DFT results

Br6Li2Mo [R-3, #148] was studied in r²SCAN+U+rVV10, where its largest local moment equals 1.65 Bohr magnetons, its μ_0M equals 0.10 T and its energy gain of the FM state over the most stable alternative spin configuration equals 3 meV per magnetic atom. Within r²SCAN, Li8SiSn [R3m, #160] is found to have a largest local moment of 0.03 Bohr magnetons, a μ_0M of 0.03 T and an absolute spin polarisation at the Fermi level of 36 %. Within r²SCAN, Co3O8V3 [R-3m, #166] (remark: the magnetic order is undecided) is found to have a largest local moment of 2.47 Bohr magnetons. Within r²SCAN+U, FeO4Zn2 [C2/c, #15] is found to have a largest local moment of 3.36 Bohr magnetons, a μ_0M of 0.00 T and an energy gain of the FM state over the most stable alternative spin configuration of -17 meV per magnetic atom. MnNaTe2 [I212121, #24] was studied in r²SCAN, where its largest local moment equals 4.03 Bohr magnetons, its μ_0M equals 0.00 T and its energy gain of the FM state over the most stable alternative spin configuration equals -2 meV per magnetic atom. C2MnSc [P63/mmc, #194] was studied in r²SCAN, where its largest local moment equals 2.51 Bohr magnetons, its μ_0M equals 0.00 T, its absolute spin polarisation at the Fermi level equals 0.0 % and its energy gain of the FM state over the most stable alternative spin configuration equals -9 meV per magnetic atom. Within r²SCAN, AuCuO2 [C2/m, #12] (remark: the magnetic order is undecided) is found to have a largest local moment of 0.19 Bohr magnetons, a μ_0M of 0.07 T, an absolute spin polarisation at the Fermi level of 74 % and an energy gain of the FM state over the most stable alternative spin configuration of 0.0 meV per magnetic atom. KMn2P2 [I4/mmm, #139] was studied in HSE06, where its largest local moment equals 3.99 Bohr magnetons, its μ_0M equals 0.00 T and its energy gain of the FM state over the most stable alternative spin configuration equals -156 meV per magnetic atom. B2GdOs2 [Fddd, #70] was studied in r²SCAN, where its largest local moment equals 7.00 Bohr magnetons, its μ_0M equals 1.11 T, its absolute spin polarisation at the Fermi level equals 15 % and its energy gain of the FM state over the most stable alternative spin configuration equals 3 meV per magnetic atom. Within r²SCAN, Be3Mn [P63/mmc, #194] is found to have a largest local moment of 2.65 Bohr magnetons, a μ_0M of 0.81 T and an absolute spin polarisation at the Fermi level of 2 %. Within r²SCAN+rVV10, tetragonal FeS is found to have a largest local moment of 2.93 Bohr magnetons, a μ_0M of 0.00 T and an energy gain of the FM state over the most stable alternative spin configuration of -368.8 meV per magnetic atom. In the lab, FeS (hexagonal) shows an ordered moment of 4 μB (for Fe, neutron diffraction). Co4Li3O8 [R-3m, #166] was studied in r²SCAN+U, where its largest local moment equals 1.01 Bohr magnetons, its μ_0M equals 0.00 T and its energy gain of the FM state over the most stable alternative spin configuration equals -1 meV per magnetic atom. MnOs [Pm-3m, #221] was studied in r²SCAN, where its largest local moment equals 3.26 Bohr magnetons, its μ_0M equals 1.31 T, its absolute spin polarisation at the Fermi level equals 81 % and its energy gain of the FM state over the most stable alternative spin configuration equals 72 meV per magnetic atom. Within r²SCAN, Be5Co3Ni2 [P4/mmm, #123] is found to have a largest local moment of 0.22 Bohr magnetons, a μ_0M of 0.03 T, an absolute spin polarisation at the Fermi level of 19 % and an energy gain of the FM state over the most stable alternative spin configuration of 1 meV per magnetic atom. GaO4Ru [P2/c, #13] was studied in r²SCAN, where its largest local moment equals 1.41 Bohr magnetons, its μ_0M equals 0.00 T and its energy gain of the FM state over the most stable alternative spin configuration equals -58 meV per magnetic atom. semi-Heusler CuMnSb was studied in r²SCAN+rVV10, where its largest local moment equals 4.16 Bohr magnetons, its μ_0M equals 0.00 T, its absolute spin polarisation at the Fermi level equals 0.0 % and its energy gain of the FM state over the most stable alternative spin configuration equals -44 meV per magnetic atom. Experimentally, CuMnSb (F-43m) has an ordered moment of 3.8 μB (single crystal, for Mn, single-crystal neutron diffraction at low temperature). Within r²SCAN, Al2Au2Eu [P4/nmm, #129] is found to have a largest local moment of 6.82 Bohr magnetons, a μ_0M of 0.00 T, an absolute spin polarisation at the Fermi level of 0.0 % and an energy gain of the FM state over the most stable alternative spin configuration of -11 meV per magnetic atom. Within r²SCAN+rVV10, Hf2Te2V [I4/mmm, #139] is found to have a largest local moment of 1.71 Bohr magnetons, a μ_0M of 0.00 T, an absolute spin polarisation at the Fermi level of 0.0 % and an energy gain of the FM state over the most stable alternative spin configuration of -9 meV per magnetic atom. Within r²SCAN, NiH [Pm-3m] is found to have a largest local moment of 0.31 Bohr magnetons, a μ_0M of 0.23 T, an absolute spin polarisation at the Fermi level of 61 % and an energy gain of the FM state over the most stable alternative spin configuration of 14 meV per magnetic atom. Within r²SCAN+rVV10, CdFe2Se4 [I-4] is found to have a largest local moment of 3.45 Bohr magnetons, a μ_0M of 0.00 T and an energy gain of the FM state over the most stable alternative spin configuration of -480 meV per magnetic atom. BaPbPd [P63/mmc, #194] was studied in GGA-PBE, where its largest local moment equals 0.04 Bohr magnetons, its μ_0M equals 0.03 T and its absolute spin polarisation at the Fermi level equals 26 %. Within r²SCAN+U+rVV10, Cl12Mn5Na2 [P2/m, #10] (remark: the magnetic order is undecided) is found to have a largest local moment of 4.52 Bohr magnetons, a μ_0M of 0.65 T and an energy gain of the FM state over the most stable alternative spin configuration of 0.0 meV per magnetic atom. Within r²SCAN+rVV10, O3RbRu [Pm-3m, #221] is found to have a largest local moment of 1.20 Bohr magnetons, a μ_0M of 0.00 T and an energy gain of the FM state over the most stable alternative spin configuration of -188 meV per magnetic atom. Within r²SCAN+U, LiCo2F8 [P-1] is found to have a largest local moment of 2.96 Bohr magnetons, a μ_0M of 0.00 T and an energy gain of the FM state over the most stable alternative spin configuration of -28 meV per magnetic atom.